Ga2Ag2SSe3 (space group C2, monoclinic) by hybrid DFT (HSE06) => theoretical band gap 1.59 eV
Cu4FeS4 (space group I-42m, tetragonal), +1% axial strain in the [001] direction by HISS => theoretical band gap 0.00 eV
CdSnSeO6 (space group P312) by DFT (r2SCAN) => theoretical band gap 1.68 eV
potassium bromide (space group P42/mnm, tetragonal) by sX-LDA => theoretical band gap 4.84 eV [experimental value: KBr (Fm-3m): band gap 7.4 eV]
Ag3NaRb2Cs2S4 (space group Fmm2, orthorhombic), in the unit cell of Cs2Rb2K3NaS4 by HSEsol => theoretical band gap 1.64 eV
ZnMoO4 (space group P21/c), -0.5% biaxial strain in the (001) plane by DFT (r2SCAN) => theoretical band gap 4.62 eV [experimental value: unstrained ZnMoO4 (wolframite, P2/c): band gap 3.22 eV]
ScHf2Rh3 (space group P4/mmm) by r²SCAN+SOC => theoretical band gap 0.00 eV
ordered MgS0.5Te0.5 (space group I-42d, tetragonal), under 1 GPa by evGW0@r²SCAN => theoretical band gap 4.25 eV
V3Ba2O9 (space group P21, monoclinic), (001) in-plane biaxial strain of +1%, no out-of-plane cell relaxation by PBEsol+DMFT => theoretical band gap 0.87 eV
SnThNa2S4 (space group P2/m, monoclinic) by MGGAC => theoretical band gap 1.55 eV
PbCdCu2S2Se2 (space group Fmm2, orthorhombic), in the unit cell of Cu2CdVS2Se2 by HISS (remark: doubtful) => theoretical band gap 0.75 eV
Cd5Be3S8 (space group R3m, rhombohedral) by HSE12s+SOC => theoretical band gap 2.68 eV
monoclinic lanthanum orthoniobate, -1% biaxial strain parallel to (010) by hybrid DFT (HSE06) => theoretical band gap 5.34 eV [experimental value: LaNbO4 (C2/c): optical gap 4.35 eV (from a fit that allows for excitons, at an unstated temperature, by diffuse reflectance, on a powder)]
Ga2InAs2Sb (space group Cm, monoclinic) by HSE12 => theoretical band gap 0.84 eV
Al3AsSb2 (space group P3m1), -0.8% biaxial strain in the (0001) plane by hybrid DFT (HSE06) => theoretical band gap 1.15 eV
Cu2SrSi (space group P63/mmc, hexagonal), in the unit cell of CaCu2Si by DFT-PBEsol => theoretical band gap 0.00 eV
kawazulite (Bi2Te2Se), [11-20]–[1-100] shear strain: +5.4% by evGW0@r²SCAN => theoretical band gap 0.56 eV [experimental value: unstrained Bi2Te2Se (kawazulite, rhombohedral tetradymite-type, R-3m): band gap 0.28 eV (295 K, infrared transmission)]
zinc-blende BP (space group F-43m) by r²SCAN0 => theoretical band gap 2.77 eV [experimental value: band gap 2.0 eV (adamantine, 300 K)]
delafossite silver aluminium oxide (space group R-3m, rhombohedral), under 3 GPa by LC-ωPBE => theoretical band gap 8.40 eV [experimental value: AgAlO2 (3-layer polytype, R-3m) at ambient pressure: band gap 3.2 eV (powder, diffuse reflectance)]
CdCu3 (space group Pm-3m, cubic), in the unit cell of Au3Cd by MS-B86bl => theoretical band gap 0.00 eV
aluminium orthovanadate (space group C2/m, monoclinic) by DFT (r2SCAN) => theoretical band gap 2.72 eV
Mo4S3SeTe4 (space group P3m1) by r²SCAN-L => theoretical band gap 0.00 eV
Ba4H4IBr3 (space group I4mm, tetragonal) by DFT (LDA) => theoretical band gap 2.83 eV
Pd3Pt6ScY2 (space group C2/m, monoclinic), (010) in-plane biaxial strain of +1.5%, no out-of-plane cell relaxation by DFT (LDA) => theoretical band gap 0.00 eV